DFT results

niobium oxytrifluoride [Immm, no. 71] was studied in r²SCAN+rVV10, where its in-plane effective electron mass m*e,∥ equals 0.37 m0, its conduction-band density-of-states effective mass equals 1.9 m0, its NC (300 K) equals 6.6e+19 cm^-3, its E_CB2 − E_CB1 equals 1.17 eV, its effective mass of a hole (m*h) equals 10 m0 and its in-plane hole effective mass m*h,∥ equals 10 m0. Within r²SCAN, Ni4CuGa3 [P4/mmm, no. 123] is found to have a reflectance at 450 nm of 49 %, a reflectance at 550 nm of 49 %, a reflectance at 633 nm of 57 % and a reflectance at 650 nm of 57 %. The 193Ir Mössbauer spectrum of SrRuIrGa2 [I-4m2, no. 119] was studied in r²SCAN, where its isomeric shift of iridium referred to Ir metal equals -0.13 mm/s. MgAg6Ga [P-1, no. 2] was studied in r²SCAN, where its modulus of the gallium nuclear quadrupole coupling e²Qq/h equals 33.3 MHz and its highest pure quadrupole resonance frequency of gallium equals 16.7 MHz. Within r²SCAN+rVV10, C12H10N2O7S2Zn2 [P-1, no. 2] is found to have a modulus of rigidity (G) of 9.3 GPa, an elastic modulus of 24.6 GPa, a lateral contraction ratio ν of 0.31, a crystal density of 2.31 g/cm^3, a bulk modulus (K) of 19.6 GPa and a universal anisotropic index of 3.4. Zr5Cu4Al [P4/mmm] was studied in r²SCAN, where its Re(ε) at 633 nm equals -2.1 and its dielectric loss factor ε″ at 633 nm wavelength equals 18. Ca6PN2 [C2/m] was studied in r²SCAN, where its DOS(EF) equals 0.038 per eV per atom. Within r²SCAN, Mn4Fe3Ga2 [P-1] is found to have a modulus of rigidity (G) of 44.0 GPa, an elastic modulus of 116 GPa, a lateral contraction ratio ν of 0.31, a crystal density of 7.27 g/cm^3, a bulk modulus (K) of 104 GPa and a universal anisotropic index of 8.8. Within r²SCAN, La8AuAl2 [C2/m] is found to have a DOS(EF) of 0.83 per eV per atom. Within r²SCAN+rVV10, Cu2SnTe3 [Imm2, no. 44] is found to have a reflectance at 450 nm of 39 %, a reflectance at 550 nm of 35 %, a reflectance at 633 nm of 31 % and a reflectance at 650 nm of 31 %. C15H13BrCl2N2O3 [P-1, no. 2] was studied in r²SCAN+rVV10, where its electric field gradient (EFG) Vzz at bromine nuclei equals 76.9 ×10²¹ V/m², its EFG asymmetry (Br) equals 0.06, its modulus of the bromine nuclear quadrupole coupling e²Qq/h equals 574 MHz and its highest pure quadrupole resonance frequency of bromine equals 287 MHz. Within r²SCAN+U, MgThNpO6 [P-31c, no. 163] is found to have a formation enthalpy of -3.35 eV atom⁻¹. RbBaNbS4 [P2_1/m, no. 11] was studied in r²SCAN+rVV10 shifted to the HSE06 gap, where its static refractive index n(0) equals 2.18, its optical dielectric constant equals 4.77, its real refractive index (589 nm) equals 2.32, its double refraction at long wavelengths equals 0.075, its Δn(589 nm) equals 0.092 and its V-number equals 11. Zn3CoAl8O16 [P-4m2, no. 115] was studied in r²SCAN+U, where its valence-band hole effective mass within the ab plane equals 37 m0. Within r²SCAN, Ba4GaON3 [Pbca, no. 61] is found to have a conduction-band density-of-states effective mass of 0.85 m0, a NC (300 K) of 2e+19 cm^-3, an E_CB2 − E_CB1 of 0.00 eV, an effective mass of a hole (m*h) of 1.4 m0, a density of states effective mass of holes of 3.4 m0 and an effective density of states for holes at T = 300 K of 1.6e+20 cm^-3. Within r²SCAN, La2Rh3PtSn4 [P-4m2, no. 115] is found to have an imaginary part of the interband dielectric function at 3 eV of 8.2 and an imaginary part of the interband dielectric function at 5 eV of 7.5. ordered Sr0.75Ca0.25 [Pmmm, no. 47] was studied in r²SCAN, where its V/N equals 53.0 A^3/atom. As4Te3 [R-3m] was studied in r²SCAN+rVV10, where its DOS(EF) equals 0.054 per eV per atom. Ag3Zn4Al4 [P-1, no. 2] was studied in r²SCAN, where its elastic constant C44 equals 23.0 GPa, its elastic constant C55 equals 35.8 GPa, its elastic constant C66 equals 24.1 GPa, its elastic constant C14 equals -1.0 GPa, its elastic constant C15 equals 10.1 GPa and its elastic constant C16 equals 3.7 GPa. Pt2CuGa3 [R-3c, no. 167] was studied in r²SCAN, where its unscreened Drude plasma frequency ħω_p equals 6.12 eV, its smallest principal Drude plasma energy ħω_p equals 4.50 eV, its lowest-energy plasmon equals 14.83 eV, its plasmonic figure of merit −ε′/ε″ at 633 nm equals 0.88, its fraction of incident sunlight absorbed by an opaque specimen equals 33 % and its fraction of daylight transmitted by a 10-nm-thick film equals 35 %. Within r²SCAN, BaRhIrO6 [P312] is found to have a ratio of bulk modulus to shear modulus of 2.80, a longitudinal acoustic velocity of 4.63 km s⁻¹, a transverse elastic wave velocity vt of 2.28 km s⁻¹, an average acoustic velocity of 2.56 km s⁻¹, a θ_Debye of 309 K and a minimum lattice thermal conductivity of 0.84 W/(m·K). Within r²SCAN+rVV10, Rb2LaCeSe4 [P2/m, no. 10] is found to have a net magnetic moment μ of 0.00 μB per atom. Li2EuGeSe3S [Cm, no. 8] was studied in HSE06, where its calculated band gap equals 1.90 eV. Within HSE06, CsBr2F11 [I4/mcm] is found to have a calculated direct gap Eg^dir of 4.44 eV and a calculated electronic band gap Eg with SOC included of 4.40 eV. CrNi2Rh5 [I4/mmm, no. 139] was studied in r²SCAN, where its spectral width of the hyperbolic regime equals 0.00 eV and its mean imaginary part of the interband dielectric function from 800 to 2500 nm equals 70. Within r²SCAN, Ba2SrSbO6 [Fm-3m, no. 225] is found to have a highest pure quadrupole resonance frequency of oxygen of 0.512 MHz. Within r²SCAN + SOC, KAuCO3 [Ibca, no. 73] is found to have a valence-band spin splitting of 0.00 meV, a linear-in-k valence-band spin-splitting parameter of 0.00 eV Å, an energy separation of the spin-split conduction bands of 0.00 meV and a conduction-band spin-splitting constant α of 0.00 eV Å. GaMo4Se4S4 [F-43m, no. 216] was studied in r²SCAN shifted to the HSE06 gap, where its coefficient of direct absorption for 589 nm light equals 5.9 per μm and its maximum theoretical PV efficiency for a 0.5-micrometer-thick absorber (direct absorption only) equals 21.1 %. Within r²SCAN, Nb6WIn [Pm-3, no. 200] is found to have a Nb–Nb nearest-neighbor distance of 2.53 Å, a closest Nb–W contact distance of 2.91 Å and a closest Nb–In contact distance of 2.96 Å. Within r²SCAN, CaPdZnAl [R3m, no. 160] is found to have a reflectance at 450 nm of 51 %, a reflectance at 550 nm of 61 %, a reflectance at 633 nm of 71 % and a reflectance at 650 nm of 72 %. Within r²SCAN, LiEuBS3 [Pnma, no. 62] is found to have a net magnetic moment μ of 1.17 μB per atom. SRO [C222_1, no. 20] was studied in r²SCAN, where its maximum spin moment within an atomic sphere equals 0.87 μ_B, its average spin splitting in the highest 1 eV of occupied states equals 0.013 eV, its mean spin-splitting energy over the first 1 eV of the unoccupied bands equals 0.003 eV and its energy of the lowest competing magnetic order relative to the lowest altermagnetic order equals 24 meV per magnetic atom. Experiment gives SrRuO3 (Pnma) an ordered moment of 1.4 μB (for Ru, neutron powder diffraction).